Calculated properties

With DFT-LDA, we obtain for Pd2SeO in #69 (remark: doubtful) a near-Fermi-level density of states (DOS, window half-width ≈ 0.4 eV) of 0.480 states/eV per atom. Calculations on the (010) TaNb3O8 surface in #65 (film thickness 7.0 Å) with DFT (PBE) yield a near-Fermi-level density of states (DOS, window half-width ≈ 0.2 eV) of 0.572 states/eV per atom. Calculations on a (10-10) film of CrGeTe2 (approximately 11 Å thick, indexed in the ordered unit cell, with Se on the outermost Te sites) with DFT (PBE) (remark: doubtful: the cell may not be fully relaxed) yield a near-Fermi-level density of states (DOS, window half-width ≈ 0.2 eV) of 0.359 states/eV per atom, a spin polarization near E_F of 82.77 % and a largest local spin magnetic moment μ_spin of 3.631 μ_B. With r2SCAN+rVV10, we obtain for the (010) surface of VCoCu in Imm2 (10.5 Å film) a surface energy of 3.37 J m⁻². With WC, we obtain for Li3Ga2AlS5O in Cm a volume of 15.1 A^3/atom. Calculations on Sc2AlInN4 in #10 with DFT (PBEsol) yield a mean nearest-neighbour (NN) distance of scandium for a coordination number of 6 of 2.215 Å and a mean nearest-neighbour (NN) distance of aluminum for a coordination number of 6 of 2.141 Å. Calculations on H_i⁰ in anti-PbCl2-type Cs2Se (24-atom supercell) with HSE06 hybrid DFT yield a calculated energy separation between the highest filled and lowest empty states of 1.335 eV, a net μ_spin per cell of 1 μ_B and a largest local spin magnetic moment μ_spin of 0.205 μ_B. Calculations on Si_i⁰ in CoNi3Si8 in #221 (24-atom simulation cell, with respect to the elemental phases) with SevenNet-l3i5 (machine-learned potential) yield a defect formation enthalpy ΔH_f of 3.03 eV. With PW91, we obtain for the (11-20) hexagonal diamond Si surface in #194 (H-terminated 3.8 Å slab) an IP of 5.70 eV. Calculations on V_Sc⁰ (6-fold site) in Sc2GaAlO6 in #8 (30-atom supercell) with r2SCAN meta-GGA yield a net μ_spin per cell of 3 μ_B and a largest local spin magnetic moment μ_spin of 0.734 μ_B. Calculations on V_Co⁰ in ScTiCo4 in #216 (24-atom supercell) with DFT (PBE) (remark: doubtful) yield a mean outward displacement of first-shell atoms from the defect site of -0.031 Å and a maximum host-atom displacement of 0.085 Å. With PET-OMat-S (machine-learned potential), we obtain for cubic SrCl2 a volume of 29.1 A^3/atom. Measurements on it find a volume of 28.23 Å³/atom (diffraction). With PW91, we obtain for the (010) surface of demicheleite-(I) (BiSI) in Pnma (8.3 Å film) a conduction band minimum below the vacuum level of 4.00 eV. When BiSI (Pnma) is measured, the electron affinity is 4.3 eV (film, nanostructure, UPS ionisation energy minus optical gap). Calculations on a sheet of Sb2Te3 with DFT (PBE) yield an IP of 5.02 eV. Calculations on FeCoNi in #156 with DFT (PBE) yield a near-Fermi-level density of states (DOS, window half-width ≈ 0.4 eV) of 1.209 states/eV per atom, a spin polarization near E_F of -50.54 % and a largest local spin magnetic moment μ_spin of 2.406 μ_B. Calculations on a neutral S-on-Se antisite (site 4 of 5) in Ti2ZrSSe5 in P3m1 (36-atom cell) with r2SCAN+rVV10 yield a near-Fermi-level density of states (DOS, window half-width ≈ 0.4 eV) of 0.189 states/eV per atom. Calculations on the (010) surface of Rh2Cu3Al5 in Cm (8.2 Å film) with MACE-MPA-0 (machine-learned potential) yield a surface energy of 1.43 J m⁻². With DFT (PBE), we obtain for the (110) InP surface (film thickness 16.9 Å) an IP of 5.18 eV. In experiments on it, the ionisation energy is 5.77 eV (single crystal, (110) face, 1x1 surface). Calculations on SnGeSi4O12 in C2 with DFT (PBEsol) yield an alloy formation enthalpy from the C2 parent compounds GeSi2O6 and SnSi2O6 of 3.836 meV/atom. With r2SCAN meta-GGA, we obtain for the (110) LaIrP surface in #109 (film thickness 4.4 Å) an electron work function of 2.85 eV. With SevenNet-0 (machine-learned potential), we obtain for Lu2VAsS8 in I-4m2 a shear modulus (VRH average) of 10.82 GPa, an E_VRH of 29.81 GPa, a highest Γ-point phonon frequency of the simulation cell of 459.3 cm⁻¹, a ν_H of 0.378, an isotropic aggregate V_P of 3.611 km s⁻¹ and a S-wave velocity of the polycrystalline material of 1.602 km s⁻¹. Calculations on MgZn3O4 in #8 with DFT (PBE) yield an a-axis lattice constant of 21.80 Å, a lattice parameter b of 3.291 Å and a lattice parameter c of 5.676 Å. Calculations on Cu2Ag4GaSn in #38 with DFT-LDA (remark: doubtful: it includes the strain energy of another functional's geometry) yield an alloy formation enthalpy from the P-6m2 parent compounds Cu6GaSn and Ag6GaSn of 53.18 meV/atom. With PBE0@PBE, we obtain for the (010) Cd2ZnSeTe2 surface in #44 (film thickness 4.3 Å) a calculated energy band gap of 3.09 eV. Calculations on TaMoS4 in #59 with PBE+D3(BJ) yield a volume of 18.0 A^3/atom. With DFT-LDA, we obtain for a sheet of AgCdSb3 in #107 (2 monolayers) (remark: doubtful) an electron work function of 4.86 eV. With rVV10, we obtain for TaW2N3 in #187 a near-Fermi-level density of states (DOS, window half-width ≈ 0.4 eV) of 0.468 states/eV per atom. With PBE+D3(BJ), we obtain for a sheet of TaMoS2Se2 in #6 (1-layer) a near-Fermi-level density of states (DOS, window half-width ≈ 0.2 eV) of 0.609 states/eV per atom. With PBE+D3(BJ), we obtain for Si_N in Ga2Al2NP3 in #5 (1 in every 4 substituted) (remark: doubtful: it includes the strain energy of another functional's geometry) a ΔE_sub of 3.36 eV. With EAM (force field), we obtain for the (110) WMo4 surface in #87 (film thickness 4.9 Å) a surface energy of 2.48 J m⁻². Calculations on a neutral Se-on-Te antisite in a sheet of Sb2Se2Te (35-atom cell) with HSE06 hybrid DFT (remark: doubtful) yield an IP of 5.26 eV. With DFT (PBEsol), we obtain for the (110) FeCoPt2 surface in #47 (film thickness 6.6 Å) (remark: doubtful: it includes the strain energy of another functional's geometry) a surface energy of 2.08 J m⁻².